Task: estimate the PBE+D3(BJ) result for ZnMg2O3 [C2/m, #12] (C2/m chemical order, 50% hetero-pairs) (remark: doubtful: it includes the strain energy of another functional's geometry).
Answer: E_f -2.33 eV per atom

Task: estimate the DFT (r2SCAN) result for Ga2NP [P3m1] (+2.4% uniaxial strain along [0001], other dimensions held) (remark: without LO-TO splitting).
Answer: maximum zone-center phonon frequency (no LO-TO splitting) 548 cm⁻¹

Task: estimate the DFT (PBEsol) result for CoCrF2Cl2 [Cmmm, #65].
Answer: volume per atom 14.7 Å³/atom

Task: estimate the GFN1-xTB (tight binding) result for Si2GeSn [Cm, #8] (uniaxially strained by -2.4% along [100]).
Answer: volume per atom 24.0 Å³/atom

Q: What does DFT (r2SCAN) give for Au3Si [Fm-3m, #225]?
A: The lowest zone-centre optic mode frequency (negative when imaginary) is -89.03 cm⁻¹.

As measured, unstrained Co2LaP2 (tetragonal ThCr2Si2-type, I4/mmm) has an ordered moment of 0.44 μB (for Co, neutron powder diffraction).
Q: What does DFT (PBE) give for Co2LaP2 [I4/mmm, #139] (in the LaCo2B2 lattice)?
A: The average DOS within approximately ±0.2 eV of the Fermi level is 0.777 states/eV per atom, the spin polarisation of the electronic states near the Fermi level is 20.06 %, the maximum atom-resolved spin moment is 0.200 μB, the isotropically averaged Drude plasma energy is 4.205 eV, the basal-plane Drude plasma energy ħω_p is 4.188 eV and the ωp ∥ c is 4.239 eV.

Task: estimate the DFT-LDA result for WN [P63mc, #186].
Answer: average DOS within approximately ±0.2 eV of the Fermi level 0.640 states/eV per atom, Fermi-surface average of vF 4.112 10⁵ m/s and total energy with respect to the WC structure type 78.72 meV atom⁻¹

Q: What does DFT (PBE) give for AlYSi2O7 [C2/m, #12]?
A: The electron effective mass is 0.50 mₑ.